DFT-PBEsol run on rhombohedral TaSi₃CGe₃ (R3m, no. 160) finished: formation enthalpy = 0.23 eV/atom
HISS run on rhombohedral In₂Al₃Sb₅ (R3m, no. 160) finished: volume per atom = 31.1 Å³/atom
optB86b-vdW run on tetragonal Zr₂Ti₃MoC₆ (P4/mmm, no. 123) (remark: doubtful: it includes the strain energy of another functional's geometry) finished: formation enthalpy = -0.74 eV/atom
hybrid DFT (HSE06) run on cubic Mg₂LaAg (F4̄3m, no. 216) finished: calculated energy gap = 0.00 eV
r²SCAN+rVV10 run on triclinic Pb₂GeO₄ (P1, no. 1) finished: lowest q = 0 optical phonon frequency ν_opt (minus sign if imaginary) = 52.38 cm⁻¹
DFT (LDA) run on H5NCl2 (Imm2), at 2 GPa finished: volume per atom = 11.5 Å³/atom
DFT (r2SCAN) run on tetragonal CdZnSSe (P4̄m2, no. 115), in the unit cell of MgZnSSe finished: static dielectric constant κ = 8.9
SevenNet-l3i5 (machine-learned potential) run on monoclinic MgAuF₄ (P2₁/c, no. 14) finished: volume per atom = 13.5 Å³/atom
hybrid DFT (HSE06) run on MnNi3S4 (P-43m) finished: bulk modulus B = 76 GPa
hybrid DFT (HSE06) run on hexagonal ScIn₂ (P6/mmm, no. 191) finished: calculated energy gap = 0.00 eV
B3PW91 run on orthorhombic Rb₂TeS₂ (Cmc2₁, no. 36), +1% isotropic strain within the (001) plane finished: calculated energy gap = 2.35 eV
DFT (LDA) run on Nb2Ta (C2/m), +0.5% uniaxial strain along [100] finished: calculated energy gap = 0.00 eV
HISS run on hcp Ni finished: density of states within about 0.2 eV of the Fermi energy = 0.270 states/eV per atom, spin polarization around the Fermi energy = -12.42 %, highest spin magnetic moment among all atomic sites = 0.984 μ_B [experimental value: Ni (Fm-3m): ordered moment = 0.62 μB (for Ni, neutron scattering)]
hybrid DFT (HSE06) run on orthorhombic Mg₃ZnCd (Imm2, no. 44), P = 0.5 GPa finished: density of states within about 0.2 eV of the Fermi energy = 0.263 states/eV per atom
HSE12+SOC run on cubic Pd₇Cu (Fm3̄m, no. 225) (remark: doubtful) finished: density of states within about 0.2 eV of the Fermi energy = 0.976 states/eV per atom
hybrid DFT (HSE06) run on hexagonal Zr₃In (P6₃/mmc, no. 194) finished: density of states within about 0.2 eV of the Fermi energy = 0.591 states/eV per atom, Voigt–Reuss–Hill shear modulus = 49.41 GPa, isotropic Young's modulus in the Voigt–Reuss–Hill (VRH) scheme = 127.6 GPa, C11 = 162.4 GPa, C12 = 79.01 GPa, C13 = 58.22 GPa